Computed values

CrClBr2 (space group C2/m), sheet, 1 layer / r2SCAN+rVV10 / nearest-neighbor distance averaged over all atoms 2.426 Å / geometric thickness (center to center of the outermost atoms) 2.883 Å / lattice parameter a 6.287 Å / cell length b 10.63 Å
Ba1 Cu3 O4 (space group Cmmm), substitutional arsenic impurity at the copper site (As(Cu)) (site 2 of 2), 1 in every 12 substituted / optPBE-vdW (remark: doubtful: it includes the strain energy of another functional's geometry) / energy of substitution -0.80 eV
Nb2O5 (space group P21/m) / r2SCAN+rVV10 (remark: doubtful) / hole conductivity effective mass (directional harmonic mean) 2.863 mₑ
Ag4 Al2 La1, (100) slab, ≈10-Å-thick layer with the outermost Ag substituted by Cu, indices in the ordered crystal's lattice basis / DFT-PBEsol (remark: doubtful) / DOS near EF (about ±0.2 eV) 0.508 states/eV per atom
C1 Ga1 Ti3 (space group Cmcm) / HISS / calculated Eg 0.00 eV
Au3 Ga2 Y1 (space group C2/m), (001) face, film thickness 12.7 Å / DFT (LDA) / vacuum work function 4.02 eV
Co1 Fe5 Mn2 (space group R3m), (11-20) face, film thickness 3.6 Å / DFT-PBEsol (remark: doubtful) / DOS near EF (about ±0.2 eV) 1.214 states/eV per atom / spin polarization near the Fermi level -12.83 % / largest atomic spin magnetic moment 3.358 μ_B
HfZr2 (space group P6/mmm), (10-10) surface, 8.6 Å film / DFT-PBEsol / vacuum work function 3.44 eV
As2 Cd1 (space group P41212), (001) face, film thickness 10.3 Å / HISS (remark: doubtful: it includes the strain energy of another functional's geometry) / γ_surf 0.36 J/m²
Fe4 Mo1 Ta1 (space group F-43m), substitutional rhenium impurity at the molybdenum site (Re(Mo)), 1 in every 4 substituted / DFT-PBEsol / energy of substitution -0.05 eV
Al3 Mo1 N6 W2 (space group P3m1), substitutional ruthenium impurity at the molybdenum site (Ru(Mo)), 1 in every 4 substituted / DFT-r2SCAN (remark: doubtful: the cells may differ in a second way, such as a distortion that only some of them made, so their differences needn't come from the stated change) / DOS near EF (about ±0.4 eV) 0.232 states/eV per atom / spin polarization near the Fermi level -10.27 % / cell spin magnetic moment 3.089 μ_B / largest atomic spin magnetic moment 0.416 μ_B
Ba3 O1 Si1 (space group Pnma) / B1WC / calculated width of the largest electronic gap close to EF 0.957 eV / calculated HOMO-LUMO gap 0.957 eV [experiment: band gap 0.62 eV (orthorhombic inverse perovskite, ceramic, 300 K, diffuse reflectance)]
Cd1 I3 (space group C2), substitutional selenium impurity at the iodine site (Se(I)) (site 2 of 4), 1 in every 36 substituted / r2SCAN+D3(BJ) / cell spin magnetic moment 1 μ_B / largest atomic spin magnetic moment 0.596 μ_B
Ba2 H2 S1 (space group P-3m1), (11-20) face, film thickness 8.9 Å / DFT-r2SCAN / valence band maximum below the vacuum level 3.97 eV
Cd1 Pb2 S4 Sn1 (space group Pmm2), neutral tin antisite on the lead site (Sn(Pb)) (site 1 of 2), supercell of 32 atoms / r2SCAN+rVV10+SOC / calculated HOMO-LUMO gap 0.000 eV
Au4 Hf3 Ti1 (space group Fmm2) / DFT-r2SCAN / bulk modulus 152 GPa